DFT results

| Compound | Space group | Case | Theory | Remark | Result | expt. |
|---|---|---|---|---|---|---|
| BeAl2O4 | No. 227 | - | r2SCAN | - | shear modulus 168 GPa; E 405 GPa | BeAl2O4 (Pnma): Young's modulus 446 GPa; BeAl2O4 (olivine, Pnma): shear modulus 158.58 GPa (298 K, Hill average from single-crystal constants, ultrasonic pulse) |
| Ba3TiO5 | No. 140 | - | r2SCAN | - | calculated band gap 3.18 eV | - |
| HfTaC2 | P4/mmm | - | r2SCAN | - | volume per atom 11.7 Å³/atom | - |
| Ac2TiO5 | No. 33 | - | r2SCAN | - | B0 99 GPa | - |
| Hf2BAsO8 | No. 5 | - | r2SCAN | - | calculated band gap 3.49 eV | - |
| Cd2Rh2O7 | No. 227 | - | r2SCAN | - | heat of formation -0.95 eV/atom | - |
| ScTiNiSi2 | No. 59 | - | r2SCAN | - | shear modulus 96 GPa; E 235 GPa | - |
| InRh(BO3)2 | R-3 | - | r2SCAN | - | shear modulus 90 GPa; E 234 GPa | - |
| CuReO4 (116) | No. 88 | - | r2SCAN+U+rVV10 | - | surface energy γ 0.33 J m-2 | - |
| ScNb2O6 | No. 14 | - | r2SCAN | - | crystal density 5.08 g/cm³; energy above the convex hull of competing phases 46 meV atom⁻¹; atomization energy per atom 6.90 eV/atom; total density of states (TDOS) at EF 0.33 per eV per atom | - |
| ZnBeSe2 | No. 6 | - | r2SCAN | - | volume per atom 19.9 Å³/atom | - |
| MgB2C2 | No. 60 | - | PBEsol | - | heat of formation -0.12 eV/atom | - |
| GeSe | No. 166 | - | r2SCAN+D4 | - | calculated band gap 0.12 eV | GeSe (orthorhombic, Pnma): band gap 1.14 eV (single crystal) |
| Na2Sr2CaSnO6 | No. 70 | - | r2SCAN | - | volume per atom 14.0 Å³/atom | - |
| Sr2Ni3 | R-3m | - | r2SCAN | the magnetic order is undecided | net magnetic moment μ 0.10 μ_B/atom | - |
| CuAlSi2N4 | No. 82 | - | DD-r2SCANH with spin-orbit coupling | - | Eg^dir − Eg (DD-r2SCANH) 0.60 eV | - |
| Ti2O | No. 136 | face: (0 0 1) | r2SCAN, with faces that a learned potential relaxed and DFT didn't | - | 5 nm particle formation energy from slabs optimized with a machine learning potential rather than DFT -1.720 eV/atom | - |
| MnAs2O6 | P-31m | - | r2SCAN | - | net magnetic moment μ 0.00 μ_B/atom | - |
| Sb2SiSe4 | No. 84 | - | r2SCAN+rVV10 | - | net magnetic moment μ 0.00 μ_B/atom | - |
| K4Sc14S21 (001) | No. 12 | - | r2SCAN | - | workfunction 0.83 eV | - |
| HgOS | No. 1 | - | r2SCAN+rVV10 | - | heat of formation -0.73 eV/atom | - |
| Mg5SeS4 (01-12) | No. 166 | - | r2SCAN+rVV10 | - | surface energy γ 0.89 J m-2 | - |
| LaNiIrAs2 | No. 129 | - | r2SCAN | - | net magnetic moment μ 0.00 μ_B/atom | - |
| KSrMg2SnSb | P4/nmm | - | a learned potential, on a structure that the potential relaxed and DFT didn't | - | mean atomic volume of the structure optimised with a machine-learned potential and not with DFT 30.26 Å³/atom; formation energy from a machine-learning potential on its own relaxed structure without DFT relaxation -0.677 eV/atom; ML-potential decomposition energy (negative if stable, structure relaxed by the potential and not by DFT) 9 meV atom⁻¹ | - |
| Sr16Ag2Zr3Ti11O48 | P1 | - | r2SCANh | - | volume per atom 12.3 Å³/atom | - |
| OsSiTe | No. 31 | - | r2SCAN+rVV10 | - | B0 156 GPa | - |
| Cu2Be3B | R-3m | (02-21) surface | PBEsol | - | surface energy γ 1.79 J m-2 | - |
| Cu3As | No. 194 | - | PBEsol | - | net magnetic moment μ 0.00 μ_B/atom | - |
| Sc2Si3 | Cmcm | (151) surface | r2SCAN | - | surface energy γ 0.98 J m-2 | - |
| PdO2 | No. 164 | - | optB86b-vdW | - | heat of formation -0.49 eV/atom | - |
| Li2Y14IrO14I19 | P-1 | - | r2SCAN | - | heat of formation -2.60 eV/atom | - |
| Sn2SbTe | No. 160 | - | r2SCAN+rVV10 | - | crystal density 6.54 g/cm³; energy above the convex hull of competing phases 50 meV atom⁻¹; atomization energy per atom 3.16 eV/atom; total density of states (TDOS) at EF 0.42 per eV per atom | - |